First-principles data

1. BeLa2Sb2Se (space group P-6m2): r²SCAN unit-cell parameter a 4.633 Å, cell parameter along the c axis 11.74 Å, crystallographic density Dx 4.637 g/cc, mean distance to the closest neighbouring atom 2.728 Å
2. In7Sn intermetallic (space group P-6m2): GGA-PBEsol formation energy per atom 0.02 eV atom⁻¹
3. Sc4IrCuZn2 intermetallic (space group R-3m): optB88-vdW DOS near EF (about ±0.2 eV) 0.575 states/eV per atom
4. lanthanum zinc titanate (La2ZnTiO6) (space group Fm-3m): GGA-PBEsol unit-cell parameter a 7.822 Å, crystallographic density Dx 6.761 g/cc, mean distance to the closest neighbouring atom 2.091 Å
5. A15 trivanadium silicide, (111)-plane biaxial strain: +1%: DFT-LDA average volume per atom 12.4 Å3/atom [experiment: unstrained V3Si (Pm-3n): volume 13.24 Å³/atom (diffraction)]
6. Cu3In2AlO6 (space group C2/m), at 12 GPa: GGA-PBE longest O bond length in the first coordination shell 2.149 Å, change in cell volume -7.848 %
7. iron silver fluoride Fe2AgF6 (space group P4_2nm): PBE+U average volume per atom 14.0 Å3/atom
8. palladium(II) metaarsenate (PdAs2O6) (space group P-31m), lattice fixed to that of NiAs2O6: GGA-PBEsol mean distance to the closest neighbouring atom 1.864 Å, mean distance between the palladium site and the 6 closest atoms 2.117 Å
9. ordered PbZr0.5Hf0.5O3 (space group P4mm): GGA-PBEsol formation energy per atom -2.61 eV atom⁻¹
10. Al2NP (space group P3m1): r²SCAN formation energy per atom -0.81 eV atom⁻¹
11. LiNiAl2 intermetallic (space group Fm-3m): PET-OMat-S (machine-learned potential) formation energy per atom -0.48 eV atom⁻¹
12. orthorhombic zinc monoantimonide (space group Pbca): HSE06@PBE calculated min. direct gap 0.914 eV
13. TiMoN2 (space group P-6), +1% uniaxial strain along [11-20]: GGA-PBE average volume per atom 10.6 Å3/atom
14. wurtzite GaAs (space group P63mc), at 2 GPa: GGA-PBEsol average volume per atom 22.0 Å3/atom [experiment: GaAs (F-43m) at ambient pressure: volume 22.59 Å³/atom (diffraction)]
15. LaIn2N3 (space group P-3m1): GGA-PBEsol (remark: without LO-TO splitting) top zone-centre optical mode 522 1/cm
16. Pt2SSe3 (space group P3m1): PBE+D3(BJ) (remark: doubtful) DOS near EF (about ±0.2 eV) 0.203 states/eV per atom
17. calcium cadmium arsenide CaCd2As2 (space group P-3m1): HSE06@PBE calculated band-gap energy 0.81 eV
18. ordered Ga0.5Al0.5N (space group Cm), (100)-plane biaxial strain: -1%: PET-OMat-S (machine-learned potential) average volume per atom 11.0 Å3/atom
19. GeSiTaTi (space group Pmmm), (001)-plane biaxial strain: -4.5%: GGA-PBEsol average volume per atom 14.9 Å3/atom
20. GeNiSiTi (space group Pm): GGA-PBEsol unit-cell parameter a 5.944 Å, cell parameter along the b axis 2.892 Å, cell parameter along the c axis 6.495 Å, crystallographic density Dx 6.168 g/cc, mean distance to the closest neighbouring atom 2.413 Å, lattice parameter β (conventional cell) 91.45 °
21. potassium yttrium sulfide KYS2 (space group R-3m), (0001)-plane biaxial strain: -1.5%: GGA-PBE average volume per atom 25.6 Å3/atom [experiment: unstrained KYS2 (R-3m): volume 25.54 Å³/atom (293 K, diffraction)]
22. W2Si (space group Ibam): r²SCAN formation energy per atom -0.14 eV atom⁻¹
23. zirconium platinum sulfide ZrPtS4 (space group C2/m), -1.6% strain applied along the [001] axis: rVV10 unit-cell parameter a 12.72 Å, cell parameter along the b axis 3.663 Å, cell parameter along the c axis 5.933 Å, crystallographic density Dx 5.390 g/cc, mean distance to the closest neighbouring atom 2.486 Å, min. Zr–1NN distance 2.574 Å
24. lithium copper nickel fluoride LiCuNiF4 (space group Imma): PBE+U largest atomic spin magnetic moment 1.840 μ_B